Computed values

Formula; Symmetry; System; Functional; Remark; Result; experimental value
tetragonal Ca1 Mn2 Sn2; I4/mmm, tetragonal; on the lattice of BaMn2Sn2; PBEsol; -; "average DOS within approximately ±0.2 eV of the Fermi level 0.449 states/eV per atom; largest on-site spin moment 3.655 μ_B"; -
tetragonal Br5 K2 Ni1; I4mm, tetragonal; -; HSE06; doubtful; orientationally averaged effective hole mass (harmonic average) 0.677 m_e; -
orthorhombic C1 N3 Nb2 W2; Amm2, orthorhombic; -; PBEsol; -; atomic volume 10 A^3/atom; -
hexagonal P2 Pd1 Pt1 Y2; P-6m2, hexagonal; -; r²SCAN; -; ΔHf -1.5 eV per atom; -
cubic Al1 Nb6 Sn1; Pm-3, cubic; -; HSEsol; -; atomic volume 17 A^3/atom; -
orthorhombic Lu2 O5 Ti1; Cmcm, orthorhombic; -; HSE06; -; calculated lowest direct band-gap energy E_dir 4.870 eV; -
MgPd2Ga; Cmcm; -; SG4; -; average DOS within approximately ±0.2 eV of the Fermi level 0.388 states/eV per atom; -
Ge2PtS6; C2/m; -; HSE06; -; calculated band gap 1.5 eV; -
hexagonal C2 Mg1 P1 Ti4; P-6m2, hexagonal; -; PET-OMat-S (machine-learned potential); -; "C44 42.45 GPa; Poisson's ratio (Voigt–Reuss–Hill average) 0.266"; -
monoclinic Br6 F3 Lu1 Y2; C2/m, monoclinic; -; r2SCAN+rVV10; -; "orientationally averaged effective hole mass (harmonic average) 1.739 m_e; ΔE_mix vs. Immm YFBr2 and Immm LuFBr2 0.136 meV atom⁻¹"; -
Sn4SiGe3; Cm; +0.5% uniaxial strain along [001]; r2SCAN+rVV10; -; "E(ε) − E(0) 0.222 meV atom⁻¹; longitudinal stress in uniaxial tension (+) or compression (−) 0.509 GPa"; -
rhombohedral Al2 N1 P1; R3m, rhombohedral; at 5 GPa; PBEsol; -; min. optical phonon freq. at Γ (imag. as negative) 144.0 cm-1; -
NiSnO3; R3c; -; PET-OMat-S (machine-learned potential); not the ground state; min. optical phonon freq. at Γ (imag. as negative) 156.4 cm-1; -
tetragonal Al2 Ga1 P3; I-4m2, tetragonal; -; PBEsol; -; calculated band gap 1.5 eV; -
orthorhombic Cs2 Pd3 Se4; Fmmm, orthorhombic; -; r²SCAN; -; atomic volume 30 A^3/atom; -
monoclinic Al1 Au2; C2/m, monoclinic; -; HSE06; -; ΔHf -0.3 eV per atom; Al1 Au2 (phase not stated): formation enthalpy -25 kcal/mol (298 K)
monoclinic S3 Se1 Te3 Y4; C2, monoclinic; -; r²SCAN; -; electron band mass 0.43 m_e; -
Zr2Pt2S2Te5Se; Cm; -; PBEsol; without LO-TO splitting; ω_max(Γ) 384 cm-1; -
monoclinic Au1 Bi1 O6 Sr2; C2/m, monoclinic; +0.8% biaxial strain in the (010) plane; HISS; -; calculated lowest direct band-gap energy E_dir 3.641 eV; -
hexagonal Mo2 Re1 Se2 Te4; P-6m2, hexagonal; -; r²SCAN; -; average DOS within approximately ±0.2 eV of the Fermi level 0.226 states/eV per atom; -
tetragonal La3 Sn1; I4/mmm, tetragonal; -; PBEsol; -; "direction-averaged resistivity scaling figure of merit (ρ0λ) 11.21 10⁻¹⁶ Ω m²; resistivity–mean free path product in the basal plane 10.49 10⁻¹⁶ Ω m²; ρ0 × λ (∥ c) 12.98 10⁻¹⁶ Ω m²; Poisson's ratio (Voigt–Reuss–Hill average) 0.276; polycrystalline longitudinal sound velocity 3.290 km/s; transverse elastic wave velocity in the polycrystal 1.830 km/s"; -
tetragonal Ca1 N1 O2 Ta1; P4mm, tetragonal; -; SevenNet-l3i5 (machine-learned potential); -; "C44 37.54 GPa; Poisson's ratio (Voigt–Reuss–Hill average) 0.310; polycrystalline longitudinal sound velocity 4.950 km/s; transverse elastic wave velocity in the polycrystal 2.597 km/s; θD from elastic constants 362.7 K"; -
tetragonal Na2 S4 Si1 Zn1; I-4, tetragonal; -; r2SCAN+D3(BJ)-ATM; -; electron band mass 0.31 m_e; -
hexagonal Ca1 H6 Lu1 Na1; P-6, hexagonal; -; PBEsol; -; ΔHf -0.6 eV per atom; -
monoclinic ordered Ba2Sn0.5Si0.5O4; Pm, monoclinic; -; r²SCAN; -; electron band mass 0.58 m_e; -
tetragonal Ni2 Pd1 Pt1; P4/mmm, tetragonal; -; PBEsol; -; atomic volume 13 A^3/atom; -
tetragonal Al2 Mo1 Ru3; P4/mmm, tetragonal; -; LDA (VWN); -; average DOS within approximately ±0.2 eV of the Fermi level 0.658 states/eV per atom; -
tetragonal Se4 Sn1 Zr1; I-4, tetragonal; -; mBJ; doubtful; orientationally averaged effective hole mass (harmonic average) 1.101 m_e; -
ZrS2; Pca21; -; PBEsol; without LO-TO splitting; ω_max(Γ) 377 cm-1; ZrS2 (P-3m1): highest zone-centre phonon 335 cm⁻¹ (Raman at room temperature)
Zn2SeTe; P3m1; -; optB88-vdW; -; orientationally averaged effective hole mass (harmonic average) 0.218 m_e; -
orthorhombic Ag1 Ni1 Y2; Amm2, orthorhombic; -; PET-OMat-S (machine-learned potential); -; ΔHf -0.3 eV per atom; -
InAsS; P21/m; -; r²SCAN; -; ΔHf -0.5 eV per atom; -